Simulation summary

When ZnZr₂Al₂ (#139) is calculated with DFT-LDA, the DOS near E_F (about ±0.2 eV) is 0.788 states/eV per atom. We ran GGA-PBEsol on SnAg₂MgTe₄ (#82) (+2.4% uniaxial strain along [100], other dimensions held) and found that its wavenumber of the lowest-lying optical phonon at the Brillouin zone centre (negative if imaginary) is 30.88 cm⁻¹. When PtCo₃N (#221) (-1% biaxial strain in the (001) plane) is calculated with GGA-PBEsol, the wavenumber of the lowest-lying optical phonon at the Brillouin zone centre (negative if imaginary) is 96.68 cm⁻¹. When GaK₂F₅ (#123) (on the lattice of K2AlF5) is calculated with r2SCAN+D3(BJ)-ATM, the wavenumber of the lowest-lying optical phonon at the Brillouin zone centre (negative if imaginary) is 94.20 cm⁻¹, the average high-frequency dielectric constant is 1.917, the polarization-averaged long-wavelength refractive index is 1.384 and the birefringence n_∥ − n_⊥ relative to the optic axis is 0.022. We ran DFT-LDA on GaRbBr₆ (#1) (remark: doubtful) and found that its electron effective mass m* is 1.75 m_e. When NiSi (nickel monosilicide) (#194) is calculated with GGA-PBEsol, the formation energy from the elements is -0.04 eV per atom. In experiments on NiSi (Pnma), the formation enthalpy is -85.9 kJ/mol. When ZnTiO₃ (zinc metatitanate) (#36) is calculated with GGA-PBEsol, the low-frequency dielectric constant is 118.7. Experimentally, ZnTiO3 (R-3) has a static permittivity of 19 (microwave dielectric resonator). When TiHf₂N₂ (#166) (on the lattice of Hf2ZrN2) is calculated with r²SCAN, the phonon-induced electrical resistivity parallel to the basal plane at room temperature is 115.1 μΩ-cm, the phonon contribution to the c-axis resistivity at room temperature is 63.00 μΩ-cm, the EPC constant λ is 0.573 and the electronic mean free path ℓ at room temperature is 3.021 nm. When LiRbBr₂ (#71) (at 6 GPa) is calculated with DD-RSH-CAM, the theoretical electronic band gap is 7.35 eV. When B2CO (I-42d) (at 10 GPa) is calculated with vdW-DF2, the atomic volume is 6.5 Å³ per atom. When SnAgF₆ (#2) (+3% biaxial strain in the (001) plane) is calculated with r²SCAN, the wavenumber of the lowest-lying optical phonon at the Brillouin zone centre (negative if imaginary) is 78.23 cm⁻¹. We ran HSE on Ga₃Sc₂La (#123) (+1.6% biaxial strain in the (001) plane) and found that its wavenumber of the lowest-lying optical phonon at the Brillouin zone centre (negative if imaginary) is 74.20 cm⁻¹. When Mg₅S₄Se (#12) is calculated with GGA-PBEsol, the low-frequency dielectric constant is 15.6. We ran LAK on Ag3AuSe2 (R-3m) and found that its formation energy from the elements is -0.19 eV per atom. In the lab, Ag3AuSe2 (I4132) shows a formation enthalpy of -77 kJ/mol (at 298 K, by galvanic cell measurements). We ran HSE on Al₂In₂PAs₃ (#156) (+1.2% biaxial strain in the (10-10) plane) and found that its theoretical electronic band gap is 1.33 eV. When PbB₂S₂OF₂ (#8) is calculated with rVV10 (remark: doubtful), the hole effective mass (harmonic mean over directions) is 1.130 m_e. We ran GGA-PBEsol on CdCaSrS₃ (#15) and found that its polycrystalline transverse sound velocity is 2.766 km/s and its Debye temperature from elastic wave velocities is 323.4 K. We ran rMS-RPBEl on InScSb₂S₆ (#160) (-1.5% biaxial strain in the (0001) plane) and found that its theoretical minimum direct energy gap is 0.962 eV. When BiSCl (bismuth sulfochloride) (#156) is calculated with PET-MAD-S 1.6+D3(BJ) (machine-learned potential), the formation energy from the elements is -0.83 eV per atom. Measurements on BiSCl (Pnma) find a formation enthalpy of -208 kJ/mol, or -0.717 eV per atom (give or take 0.023, at 298 K, from decomposition pressures). We ran GGA-PBEsol on SnSi₇ (#38) (remark: without LO-TO splitting) and found that its highest phonon wavenumber at q = 0 (without LO–TO splitting) is 487 cm⁻¹. When Cd₃MgTe₂S₂ (#42) is calculated with GGA-PBEsol, the electron effective mass m* is 0.11 m_e. We ran r²SCAN on Zn₃PBrI₂ (#6) and found that its formation energy from the elements is -0.72 eV per atom. We ran rVV10 on ZnNb₅ (#189) and found that its DOS near E_F (about ±0.2 eV) is 1.288 states/eV per atom. We ran rSCAN on HgZn3S2Se2 (Pm) and found that its theoretical electronic band gap is 1.21 eV. When IrRbSe₂ (#164) is calculated with GGA-PBEsol, the bulk elastic modulus is 63 GPa. We ran SevenNet-l3i5+D3(BJ) (machine-learned potential) on rhombohedral sulfur (at 2 GPa) (remark: doubtful: it relaxed to a cell whose proportions differ from the given one's by over 8%) and found that its wavenumber of the lowest-lying optical phonon at the Brillouin zone centre (negative if imaginary) is 71.74 cm⁻¹. We ran r2SCAN+D4 on Rb₄SeTe (#166) and found that its formation energy from the elements is -1.21 eV per atom. We ran MS1 on ScTiRe4 (F-43m) and found that its formation energy from the elements is -0.26 eV per atom. We ran SG4 on Sb₄AlNAs₄ (#82) and found that its formation energy from the elements is 0.23 eV per atom. We ran GGA-PBEsol on Mn₃V₂Ti (#123) and found that its polycrystalline transverse sound velocity is 3.780 km/s and its Debye temperature from elastic wave velocities is 551.9 K. When AlAsS₄ (#82) is calculated with r²SCAN, the low-frequency dielectric constant is 7.4. We ran PET-OMAD-S (machine-learned potential) on Sn₃Se₄ (#12) (remark: without LO-TO splitting) and found that its highest phonon wavenumber at q = 0 (without LO–TO splitting) is 189 cm⁻¹.